First-principles data

Within PBE+SOC, ordered TaSi₀.₅Ge₀.₅ (Pmmm) (at 6 GPa) is found to have a calculated bandgap of 0.0 eV. Within DFT (PBEsol), AlInO₃ (P6₃/mmc) is found to have a volume per atom of 11 Å3/atom. Within DFT (PBEsol), NaCuSe (P4/nmm) is found to have a wavenumber of the lowest-lying optical phonon at the Brillouin zone centre (negative if imaginary) of 53.74 cm^-1. Within DFT (PBE), ordered Si₀.₅Ge₀.₅ (Pnma) (uniaxial strain ε = +3% along [010]) is found to have an E(ε) − E(0) of 8.488 meV atom⁻¹ and a σ_uniaxial (tensile > 0) of 3.886 GPa. Si₂N₂O (Cmc2₁) (-1.5% (010) biaxial strain) was studied in DFT (PBEsol), where its volume per atom equals 12 Å3/atom. Experiment gives unstrained Si2N2O (Cmc21) a volume of 11.82 Å³/atom (diffraction). Within DFT (PBEsol), InSbPAs (Pmm2) (-1.5% biaxial strain in the (010) plane) is found to have a longest center-to-vertex distance in the P coordination polyhedron of 2.857 Å and a strain perpendicular to the (010) plane of 0.719 %. Within SevenNet-l3i5 (machine-learned potential), Sr₂SeSO₆ (Pm) is found to have a B_0 of 44 GPa. Mg2Sn (Fm-3m) (on the lattice of Mg2Pb) was studied in DFT (r2SCAN), where its wavenumber of the lowest-lying optical phonon at the Brillouin zone centre (negative if imaginary) equals 183.1 cm^-1. Zn₂CdS₃ (P3m1) (uniaxial strain ε = -1.5% along [11-20]) was studied in CHGNet 0.3.0 (machine-learned potential), where its volume per atom equals 22 Å3/atom. Within DFT (PBE), Ti₂MoZrSi₄ (Pmm2) is found to have a volume per atom of 16 Å3/atom. Within DFT (LDA), NbAs₂ (I4/mmm) (constrained to the WAs₂ lattice) is found to have a DOS near E_F (about ±0.2 eV) of 0.765 states/eV per atom and a Fermi velocity averaged over the Fermi surface of 4.596 10⁵ m/s. AlTi (P-6m2) ((0001) plane strained biaxially by -3%, remaining dimensions unchanged) was studied in MACE-MPA-0 (machine-learned potential), where its wavenumber of the lowest-lying optical phonon at the Brillouin zone centre (negative if imaginary) equals 169.7 cm^-1. LaLuAl2O6 (R32) (-1.2% biaxial strain in the (0001) plane) was studied in DFT (PBEsol), where its mean biaxial stress (tension positive) equals -6.047 GPa. AlTiSc₂O₆ (P4/mmm) was studied in SevenNet-l3i5 (machine-learned potential), where its volume per atom equals 11 Å3/atom. NbHfN₂ (P-6m2) was studied in DFT (PBE) (remark: without LO-TO splitting), where its maximum zone-center phonon frequency (no LO-TO splitting) equals 622 cm^-1. MoTiNa₂O₆ (R3) (-1.5% (0001) biaxial strain) was studied in rev-vdW-DF2, where its electron effective mass equals 1.21 mₑ.